Formula & Space group & Method & Remark & Result & expt. \\
\hline
Ce$_3$N$_6$Ta$_2$ & I4/mmm & r2SCAN & the magnetic order is undecided & site magnetic moment (max.) 0.91 μB; magnetization 0.22 T; magnitude of the spin polarization at the Fermi level 59 %; energetic preference for ferromagnetism over the lowest-lying alternative ordering 1 meV per magnetic atom & - \\
FeGeO$_6$Sb & P4$_2$nm & r²SCAN+U & - & site magnetic moment (max.) 4.03 μB; magnetization 0.00 T; energetic preference for ferromagnetism over the lowest-lying alternative ordering -16 meV per magnetic atom & - \\
L10 NiCu & P4/mmm & r2SCAN & - & site magnetic moment (max.) 0.37 μB; magnetization 0.19 T; magnitude of the spin polarization at the Fermi level 57 %; energetic preference for ferromagnetism over the lowest-lying alternative ordering 7 meV per magnetic atom & - \\
CSc$_2$ & P$\bar{3}$m1 & r2SCAN & - & site magnetic moment (max.) 0.10 μB; magnetization 0.00 T; magnitude of the spin polarization at the Fermi level 0.00 %; energetic preference for ferromagnetism over the lowest-lying alternative ordering -26 meV per magnetic atom & - \\
PrTb3 & P63/mmc & r2SCAN & 4f moments left out; the magnetic order is undecided & site magnetic moment (max.) 0.21 μB; magnetization 0.00 T; magnitude of the spin polarization at the Fermi level 0.00 %; energetic preference for ferromagnetism over the lowest-lying alternative ordering -4 meV per magnetic atom & - \\
CuDyEuS$_3$ & Pnma & r²SCAN+rVV10 & 4f moments left out; the magnetic order is undecided & site magnetic moment (max.) 6.81 μB; magnetization 0.00 T; energetic preference for ferromagnetism over the lowest-lying alternative ordering -1 meV per magnetic atom & - \\
Ni$_2$O$_5$Zn & C2/m & r2SCAN & the magnetic order is undecided & site magnetic moment (max.) 1.18 μB; magnetization 0.27 T; magnitude of the spin polarization at the Fermi level 100 %; energetic preference for ferromagnetism over the lowest-lying alternative ordering 4 meV per magnetic atom & - \\
Cu$_5$Mn$_3$ & Cmmm & r2SCAN & - & site magnetic moment (max.) 3.85 μB; magnetization 0.00 T; magnitude of the spin polarization at the Fermi level 0.00 %; energetic preference for ferromagnetism over the lowest-lying alternative ordering -137 meV per magnetic atom & - \\
NiWO4 & P2/c & HSE06 & - & site magnetic moment (max.) 1.72 μB; magnetization 0.00 T; energetic preference for ferromagnetism over the lowest-lying alternative ordering -8 meV per magnetic atom & ordered moment = 2.25 μB (for Ni, by neutron diffraction, on a single crystal) \\
TiRuO4 & Cmmm & r2SCAN & - & site magnetic moment (max.) 1.05 μB; magnetization 0.00 T; magnitude of the spin polarization at the Fermi level 0.00 %; energetic preference for ferromagnetism over the lowest-lying alternative ordering -84 meV per magnetic atom & - \\
η-Mn$_3$N$_2$ & - & r2SCAN & - & site magnetic moment (max.) 3.39 μB; magnetization 0.00 T; magnitude of the spin polarization at the Fermi level 0.00 %; energetic preference for ferromagnetism over the lowest-lying alternative ordering -263 meV per magnetic atom & ordered moment = 3.4 μB (for Mn, 11 K, neutron powder diffraction) \\
CdCu$_9$K$_2$O$_{26}$V$_6$ & Pm & r²SCAN+U & the magnetic order is undecided & site magnetic moment (max.) 0.73 μB; magnetization 0.02 T; energetic preference for ferromagnetism over the lowest-lying alternative ordering -8 meV per magnetic atom & - \\
Co$_2$Ga$_4$Mn & R$\bar{3}$m & r2SCAN & - & site magnetic moment (max.) 3.29 μB; magnetization 0.00 T; magnitude of the spin polarization at the Fermi level 0.00 %; energetic preference for ferromagnetism over the lowest-lying alternative ordering -22 meV per magnetic atom & - \\
antiperovskite Mn$_3$NRh & - & r2SCAN & - & site magnetic moment (max.) 3.17 μB; magnetization 0.00 T; magnitude of the spin polarization at the Fermi level 0.00 %; energetic preference for ferromagnetism over the lowest-lying alternative ordering -193 meV per magnetic atom & - \\
MnOs & P$\bar{6}$m2 & r2SCAN & - & site magnetic moment (max.) 3.28 μB; magnetization 0.00 T; magnitude of the spin polarization at the Fermi level 0.00 %; energetic preference for ferromagnetism over the lowest-lying alternative ordering -283 meV per magnetic atom & - \\
LiNb$_2$O$_5$ & P2$_1$/c & r²SCANh & - & site magnetic moment (max.) 0.36 μB; magnetization 0.00 T; energetic preference for ferromagnetism over the lowest-lying alternative ordering -1 meV per magnetic atom & - \\